{"compound": "Nb2MgB6", "space_group": "P6/mmm", "method": "PET-MAD-S 1.6 (machine-learned potential)", "Voigt–Reuss–Hill shear modulus [GPa]": 179.8, "Young's modulus (Voigt–Reuss–Hill average) [GPa]": 409.2, "C11 [GPa]": 457.0, "C12 [GPa]": 48.06, "C13 [GPa]": 90.12, "C33 [GPa]": 332.1}
{"compound": "Ni4AlCo3", "space_group": "P2/m", "method": "EAM (force field)", "Voigt–Reuss–Hill shear modulus [GPa]": 58.52, "Young's modulus (Voigt–Reuss–Hill average) [GPa]": 155.3, "polycrystalline Poisson's ratio ν (Hill average)": 0.327, "longitudinal wave speed cL in a polycrystal [km/s]": 5.374, "isotropic aggregate VS [km/s]": 2.724, "Debye temperature from elastic constants [K]": 402.3}
{"compound": "Al4Cu2Co", "space_group": "R-3m", "method": "EAM (force field)", "remark": "doubtful: it relaxed to a cell whose proportions differ from the given one's by over 8%", "Voigt–Reuss–Hill shear modulus [GPa]": 35.61, "Young's modulus (Voigt–Reuss–Hill average) [GPa]": 95.10, "C11 [GPa]": 151.7, "C12 [GPa]": 71.69, "C13 [GPa]": 63.92, "C33 [GPa]": 164.8}
{"compound": "Li2ReCl6", "space_group": "P-31m", "method": "r²SCAN+rVV10", "remark": "not the ground state", "Voigt–Reuss–Hill shear modulus [GPa]": 10.00, "Young's modulus (Voigt–Reuss–Hill average) [GPa]": 25.20, "C11 [GPa]": 52.42, "C12 [GPa]": 12.89, "C13 [GPa]": 4.48, "C33 [GPa]": 23.72}
{"compound": "CuLi4Cl5", "space_group": "R3m", "method": "MACE-MPA-0 (machine-learned potential)", "Voigt–Reuss–Hill shear modulus [GPa]": 9.22, "Young's modulus (Voigt–Reuss–Hill average) [GPa]": 24.68, "C11 [GPa]": 41.53, "C12 [GPa]": 20.76, "C13 [GPa]": 15.26, "C33 [GPa]": 43.48}
{"compound": "CuInW2S8", "space_group": "C2/c", "method": "PET-MAD-S 1.6 (machine-learned potential)", "Voigt–Reuss–Hill shear modulus [GPa]": 18.51, "Young's modulus (Voigt–Reuss–Hill average) [GPa]": 46.95, "polycrystalline Poisson's ratio ν (Hill average)": 0.269, "longitudinal wave speed cL in a polycrystal [km/s]": 3.402, "isotropic aggregate VS [km/s]": 1.914, "Debye temperature from elastic constants [K]": 226.3}
{"compound": "Al2Cu2PtIrTi2", "space_group": "P-4m2", "method": "PET-OMat-S (machine-learned potential)", "Voigt–Reuss–Hill shear modulus [GPa]": 40.67, "Young's modulus (Voigt–Reuss–Hill average) [GPa]": 112.9, "C11 [GPa]": 261.8, "C12 [GPa]": 79.79, "C13 [GPa]": 159.1, "C33 [GPa]": 183.6}
{"compound": "GaAgAu4", "space_group": "Cmmm", "method": "MACE-MPA-0 (machine-learned potential)", "Voigt–Reuss–Hill shear modulus [GPa]": 12.59, "Young's modulus (Voigt–Reuss–Hill average) [GPa]": 36.34, "polycrystalline Poisson's ratio ν (Hill average)": 0.444, "longitudinal wave speed cL in a polycrystal [km/s]": 2.873, "isotropic aggregate VS [km/s]": 0.915, "Debye temperature from elastic constants [K]": 118.8}
{"compound": "Ga3Co4Mg", "space_group": "R-3m", "method": "PET-OMat-S (machine-learned potential)", "Voigt–Reuss–Hill shear modulus [GPa]": 82.10, "Young's modulus (Voigt–Reuss–Hill average) [GPa]": 209.3, "C11 [GPa]": 280.4, "C12 [GPa]": 102.2, "C13 [GPa]": 81.16, "C33 [GPa]": 303.2}
{"compound": "BaHOBr", "space_group": "P6_3mc", "system": "on the lattice of SrHOBr", "method": "r2SCAN", "Voigt–Reuss–Hill shear modulus [GPa]": 11.88, "Young's modulus (Voigt–Reuss–Hill average) [GPa]": 33.37, "C11 [GPa]": 70.12, "C12 [GPa]": 56.78, "C13 [GPa]": 41.86}
{"compound": "NiNbTa", "space_group": "Fmmm", "method": "SevenNet-l3i5 (machine-learned potential)", "Voigt–Reuss–Hill shear modulus [GPa]": 42.47, "Young's modulus (Voigt–Reuss–Hill average) [GPa]": 119.4, "polycrystalline Poisson's ratio ν (Hill average)": 0.405, "longitudinal wave speed cL in a polycrystal [km/s]": 4.788, "isotropic aggregate VS [km/s]": 1.911, "Debye temperature from elastic constants [K]": 256.7}
{"compound": "HfLiScSe4", "space_group": "Imma", "method": "MACE-MPA-0+D3(BJ) (machine-learned potential)", "Voigt–Reuss–Hill shear modulus [GPa]": 17.29, "Young's modulus (Voigt–Reuss–Hill average) [GPa]": 46.35, "polycrystalline Poisson's ratio ν (Hill average)": 0.341, "longitudinal wave speed cL in a polycrystal [km/s]": 3.619, "isotropic aggregate VS [km/s]": 1.779, "Debye temperature from elastic constants [K]": 207.0}
{"compound": "AlPO2Se2", "space_group": "P1", "method": "MACE-MPA-0 (machine-learned potential)", "Voigt–Reuss–Hill shear modulus [GPa]": 15.11, "Young's modulus (Voigt–Reuss–Hill average) [GPa]": 36.96, "polycrystalline Poisson's ratio ν (Hill average)": 0.223, "longitudinal wave speed cL in a polycrystal [km/s]": 3.660, "isotropic aggregate VS [km/s]": 2.184, "Debye temperature from elastic constants [K]": 258.2}
{"compound": "Ta2NaAgO6", "space_group": "Amm2", "method": "PBEsol", "Voigt–Reuss–Hill shear modulus [GPa]": 97.49, "Young's modulus (Voigt–Reuss–Hill average) [GPa]": 253.8, "polycrystalline Poisson's ratio ν (Hill average)": 0.302, "longitudinal wave speed cL in a polycrystal [km/s]": 6.581, "isotropic aggregate VS [km/s]": 3.507}
{"compound": "Mo2WS2Se4", "space_group": "Cm", "method": "PET-OMAD-S+D3(BJ) (machine-learned potential)", "Voigt–Reuss–Hill shear modulus [GPa]": 47.59, "Young's modulus (Voigt–Reuss–Hill average) [GPa]": 117.5, "polycrystalline Poisson's ratio ν (Hill average)": 0.235}
{"compound": "Ag12NbZrSb2", "space_group": "I4/mmm", "method": "PET-OMat-S (machine-learned potential)", "Voigt–Reuss–Hill shear modulus [GPa]": 18.28, "Young's modulus (Voigt–Reuss–Hill average) [GPa]": 51.09, "C11 [GPa]": 97.02, "C12 [GPa]": 68.95, "C13 [GPa]": 81.55, "C33 [GPa]": 96.45}
{"compound": "TiMn2ZnO6", "space_group": "R3", "method": "PET-OMat-S (machine-learned potential)", "Voigt–Reuss–Hill shear modulus [GPa]": 62.02, "Young's modulus (Voigt–Reuss–Hill average) [GPa]": 162.0, "C11 [GPa]": 275.2, "C12 [GPa]": 112.2, "C13 [GPa]": 76.56, "C33 [GPa]": 198.1}
{"compound": "SnAg2", "space_group": "Cmcm", "method": "PET-OMAD-S (machine-learned potential)", "Voigt–Reuss–Hill shear modulus [GPa]": 16.28, "Young's modulus (Voigt–Reuss–Hill average) [GPa]": 45.81, "polycrystalline Poisson's ratio ν (Hill average)": 0.407, "longitudinal wave speed cL in a polycrystal [km/s]": 3.264, "isotropic aggregate VS [km/s]": 1.294, "Debye temperature from elastic constants [K]": 163.5}
{"compound": "TiHfAsB", "space_group": "P6_3mc", "method": "PET-MAD-S 1.6 (machine-learned potential)", "Voigt–Reuss–Hill shear modulus [GPa]": 105.7, "Young's modulus (Voigt–Reuss–Hill average) [GPa]": 256.4, "C11 [GPa]": 254.6, "C12 [GPa]": 71.29, "C13 [GPa]": 101.2, "C33 [GPa]": 287.8}
{"compound": "Pd2Au3In3", "space_group": "P-62m", "method": "MACE-MPA-0 (machine-learned potential)", "Voigt–Reuss–Hill shear modulus [GPa]": 22.20, "Young's modulus (Voigt–Reuss–Hill average) [GPa]": 61.12, "C11 [GPa]": 135.8, "C12 [GPa]": 88.68, "C13 [GPa]": 70.03, "C33 [GPa]": 76.16}
{"compound": "MnMgSi", "space_group": "P4/nmm", "method": "HSE06", "remark": "doubtful", "Voigt–Reuss–Hill shear modulus [GPa]": 42.88, "Young's modulus (Voigt–Reuss–Hill average) [GPa]": 104.5, "C11 [GPa]": 114.9, "C12 [GPa]": 29.73, "C13 [GPa]": 31.38, "C33 [GPa]": 143.6}
{"compound": "W8Ni", "space_group": "I4/mmm", "method": "EAM (force field)", "Voigt–Reuss–Hill shear modulus [GPa]": 140.3, "Young's modulus (Voigt–Reuss–Hill average) [GPa]": 358.7, "C11 [GPa]": 427.0, "C12 [GPa]": 186.2, "C13 [GPa]": 182.9, "C33 [GPa]": 468.7}
{"compound": "hexagonal CdSe", "method": "r²SCAN+D3(BJ)", "Voigt–Reuss–Hill shear modulus [GPa]": 14.36, "Young's modulus (Voigt–Reuss–Hill average) [GPa]": 39.59, "E − E(NiAs-type) [meV/atom]": -103.4, "polycrystalline Poisson's ratio ν (Hill average)": 0.378, "longitudinal wave speed cL in a polycrystal [km/s]": 3.624, "observed": "shear modulus = 15.3 GPa, Young's modulus = 50 GPa, Poisson's ratio = 0.38 (polycrystal, 295 K, from pulse-echo speeds of sound), longitudinal speed of sound = 3.57 km/s (single crystal, low temperature, resonant Brillouin scattering)"}
{"compound": "Co7Ta2", "space_group": "C2/m", "method": "MACE-MPA-0 (machine-learned potential)", "Voigt–Reuss–Hill shear modulus [GPa]": 59.46, "Young's modulus (Voigt–Reuss–Hill average) [GPa]": 164.8, "polycrystalline Poisson's ratio ν (Hill average)": 0.386, "longitudinal wave speed cL in a polycrystal [km/s]": 5.226, "isotropic aggregate VS [km/s]": 2.253, "Debye temperature from elastic constants [K]": 329.2}
{"compound": "PdV3N", "space_group": "Pm-3m", "method": "MACE-MPA-0 (machine-learned potential)", "Voigt–Reuss–Hill shear modulus [GPa]": 81.94, "Young's modulus (Voigt–Reuss–Hill average) [GPa]": 217.8, "C11 [GPa]": 340.1, "C12 [GPa]": 148.9, "C44 [GPa]": 73.91, "polycrystalline Poisson's ratio ν (Hill average)": 0.329}
{"compound": "Au3Co", "space_group": "I4/mmm", "method": "EAM (force field)", "remark": "not the ground state", "Voigt–Reuss–Hill shear modulus [GPa]": 39.54, "Young's modulus (Voigt–Reuss–Hill average) [GPa]": 110.5, "C11 [GPa]": 207.1, "C12 [GPa]": 168.6, "C13 [GPa]": 164.1, "C33 [GPa]": 211.1}
{"compound": "Bi3La6PTe2", "space_group": "C2/m", "method": "PET-MAD-S 1.6 (machine-learned potential)", "Voigt–Reuss–Hill shear modulus [GPa]": 29.12, "Young's modulus (Voigt–Reuss–Hill average) [GPa]": 72.34, "polycrystalline Poisson's ratio ν (Hill average)": 0.242, "longitudinal wave speed cL in a polycrystal [km/s]": 3.492, "isotropic aggregate VS [km/s]": 2.037, "Debye temperature from elastic constants [K]": 206.7}
{"compound": "ZnHg3STe3", "space_group": "R3m", "method": "LDA", "Voigt–Reuss–Hill shear modulus [GPa]": 15.69, "Young's modulus (Voigt–Reuss–Hill average) [GPa]": 42.70, "C11 [GPa]": 77.88, "C12 [GPa]": 43.46, "C13 [GPa]": 33.44, "C33 [GPa]": 84.53}
{"compound": "MoTaSi2C4", "space_group": "P3m1", "method": "MACE-MPA-0 (machine-learned potential)", "Voigt–Reuss–Hill shear modulus [GPa]": 69.78, "Young's modulus (Voigt–Reuss–Hill average) [GPa]": 184.0, "C11 [GPa]": 290.8, "C12 [GPa]": 94.06, "C13 [GPa]": 128.1, "C33 [GPa]": 240.1}
{"compound": "Ni3VSe4", "space_group": "Ima2", "method": "PET-OMat-S (machine-learned potential)", "Voigt–Reuss–Hill shear modulus [GPa]": 16.14, "Young's modulus (Voigt–Reuss–Hill average) [GPa]": 42.54, "Γ-point frequency of the computational cell's topmost phonon branch [1/cm]": 329.4, "energy relative to the P-43m ordering [meV/atom]": 126.4, "polycrystalline Poisson's ratio ν (Hill average)": 0.318, "longitudinal wave speed cL in a polycrystal [km/s]": 3.213}
{"compound": "Bi3FeRh4La2", "space_group": "P-4m2", "method": "PET-OMat-S (machine-learned potential)", "remark": "not the ground state", "Voigt–Reuss–Hill shear modulus [GPa]": 25.99, "Young's modulus (Voigt–Reuss–Hill average) [GPa]": 71.88, "C11 [GPa]": 134.5, "C12 [GPa]": 70.69, "C13 [GPa]": 94.75, "C33 [GPa]": 138.9}
{"compound": "ZnCo2RuSc4", "space_group": "R-3m", "method": "MACE-MPA-0 (machine-learned potential)", "Voigt–Reuss–Hill shear modulus [GPa]": 51.65, "Young's modulus (Voigt–Reuss–Hill average) [GPa]": 133.7, "C11 [GPa]": 171.5, "C12 [GPa]": 80.40, "C13 [GPa]": 74.47, "C33 [GPa]": 173.0}